DFT results

SevenNet-l3i5 (machine-learned potential) gives Ir3Ag2Cu2 (space group I4mm) a volume per atom of 15.0 Å^3/atom.
CHGNet 0.3.0 (machine-learned potential) predicts that FeB (space group Cmcm, #63) (+1% strain applied along the [010] axis) has a volume per atom of 8.0 Å^3/atom. Experiment gives unstrained FeB (Pnma) a volume of 8.23 Å³/atom (300 K, diffraction).
PBEsol predicts that Mg₂Pb₂SnSe₅ (space group I4/mmm, #139) (at p = 4 GPa) has a volume per atom of 23.6 Å^3/atom.
r²SCAN predicts that AuCrS₂ (space group P2/c, #13) (remark: not the ground state) has a volume per atom of 18.8 Å^3/atom. In the lab, AuCrS2 (R3m) shows a volume of 18.78 Å³/atom (diffraction).
PET-OMat-S (machine-learned potential) gives LaCuSb (space group P6₃/mmc, #194) a volume per atom of 24.8 Å^3/atom.
TM predicts that Pb₂ScBiO₆ (space group Fm3̄m, #225) has a volume per atom of 14.3 Å^3/atom.
SevenNet-0 (machine-learned potential) predicts that ZrNi2Ge (space group P63/mmc) (+1.6% biaxial strain in the (0001) plane) has a volume per atom of 14.8 Å^3/atom.
PBEsol predicts that NiPdSn₈ (space group C222, #21) has a volume per atom of 22.9 Å^3/atom.
HSE06 gives SC16 GaAs (space group Pa-3) (+0.8% biaxial strain in the (001) plane) a volume per atom of 21.4 Å^3/atom. Experiment gives unstrained GaAs (F-43m) a volume of 22.59 Å³/atom (diffraction).
PBEsol predicts that Mn₃Ni₂IrSi₆ (space group C2/m, #12) has a volume per atom of 11.1 Å^3/atom.
PBEsol predicts that CsBrF₆ (space group R3̄m, #166) has a volume per atom of 19.2 Å^3/atom. Experimentally, CsBrF6 (R-3) has a volume of 17.48 Å³/atom (diffraction).
PBEsol predicts that NaCl-type SnS (at p = 1.5 GPa) has a volume per atom of 23.2 Å^3/atom. Measurements on SnS (Fm-3m) at ambient pressure find a volume of 24.39 Å³/atom (diffraction).
r2SCAN+D3(BJ) predicts that C₂H₈MgN₂O₄S₂ (space group P2₁/c, #14) (at p = 2 GPa) has a volume per atom of 10.7 Å^3/atom. When C2H8MgN2O4S2 (P21/c) at ambient pressure is measured, the volume is 12.83 Å³/atom (diffraction).
SG4 gives CuAlTe₂ (space group Pmn2₁, #31) a volume per atom of 26.9 Å^3/atom.
PET-OMat-S (machine-learned potential) gives Ti₁₂FeCo₃ (space group C2/m, #12) a volume per atom of 14.9 Å^3/atom.
r²SCAN predicts that Mg3Cd2BeSe6 (space group P3m1) has a volume per atom of 25.6 Å^3/atom.